Calculated properties

Compound  Symmetry  System  Theory  Remark  Result  observed
Ru2AlSi  Fm-3m  +1% uniaxial strain along [110]  PBEsol  -  electronic density of states near the Fermi level (within about 0.2 eV) 0.432 states/eV per atom; mean Fermi speed 6.061 10⁵ m/s; energy difference ΔE with respect to the unstrained lattice 1.243 meV/atom; σ (uniaxial, tension positive) 3.147 GPa  -
LaCuAl3  I4mm  on the lattice of LaAuAl3  r²SCAN  -  electronic density of states near the Fermi level (within about 0.2 eV) 0.279 states/eV per atom; Drude plasma energy ħω_p averaged over directions 4.223 eV; free-carrier plasma energy in the ab plane 4.460 eV; ħω_p,c 3.703 eV; directionally averaged resistivity–mean free path product 20.85 10⁻¹⁶ Ω m²; basal-plane ρλ 19.14 10⁻¹⁶ Ω m²  -
Zr3MoRu2  P4/mmm  -  PBEsol  -  electronic density of states near the Fermi level (within about 0.2 eV) 0.699 states/eV per atom; isotropic shear modulus μ (Hill approximation) 73.82 GPa; Young's modulus (Voigt–Reuss–Hill average) 195.7 GPa; elastic stiffness coefficient c11 305.8 GPa; elastic stiffness coefficient c12 144.7 GPa; elastic stiffness coefficient c13 114.3 GPa  -
PdB  I4₁/amd  -  PBEsol  doubtful: it relaxed to a cell whose proportions differ from the given one's by over 8%  electronic density of states near the Fermi level (within about 0.2 eV) 0.575 states/eV per atom  -
HfIn6  Fm-3m  -  HSE06  -  electronic density of states near the Fermi level (within about 0.2 eV) 0.402 states/eV per atom  -
Ru₂TiP₂  I4/mmm  -  r²SCAN  -  electronic density of states near the Fermi level (within about 0.2 eV) 0.502 states/eV per atom; Drude plasma energy ħω_p averaged over directions 4.371 eV; free-carrier plasma energy in the ab plane 3.853 eV; ħω_p,c 5.255 eV; directionally averaged resistivity–mean free path product 12.51 10⁻¹⁶ Ω m²; basal-plane ρλ 15.05 10⁻¹⁶ Ω m²  -
Mo₅Ti₃  Im-3m  -  PBEsol  -  electronic density of states near the Fermi level (within about 0.2 eV) 1.266 states/eV per atom; isotropic shear modulus μ (Hill approximation) 27.68 GPa; Young's modulus (Voigt–Reuss–Hill average) 79.54 GPa; elastic stiffness coefficient c11 293.6 GPa; elastic stiffness coefficient c12 167.8 GPa; elastic stiffness coefficient c44 14.79 GPa  -
IrCu2Al  I4/mmm  -  r²SCAN  -  electronic density of states near the Fermi level (within about 0.2 eV) 0.477 states/eV per atom; mean Fermi speed 5.546 10⁵ m/s; Drude plasma energy ħω_p averaged over directions 5.960 eV; free-carrier plasma energy in the ab plane 5.739 eV; ħω_p,c 6.381 eV; directionally averaged resistivity–mean free path product 8.847 10⁻¹⁶ Ω m²  -
RhLa₂  R-3m  -  PBEsol  -  electronic density of states near the Fermi level (within about 0.2 eV) 1.041 states/eV per atom; mean Fermi speed 3.807 10⁵ m/s  -
SnZnSe  P3m1  on the lattice of HgSnSe  AM05  -  electronic density of states near the Fermi level (within about 0.2 eV) 0.287 states/eV per atom; mean Fermi speed 6.231 10⁵ m/s  -
isoferroplatinum (Pt₃Fe)  -  -0.8% biaxial strain in the (001) plane  r2SCAN+rVV10  not the ground state  electronic density of states near the Fermi level (within about 0.2 eV) 0.748 states/eV per atom; mean Fermi speed 4.211 10⁵ m/s; spin polarization ratio near the Fermi energy -26.11 %; maximum local spin moment 3.506 Bohr magnetons  unstrained Pt3Fe (Pm-3m): ordered moment = 3.3 μB (for Fe, neutron diffraction)
Bi₂Cu₂LaBa  P-3m1  -  LDA  -  electronic density of states near the Fermi level (within about 0.2 eV) 0.551 states/eV per atom  -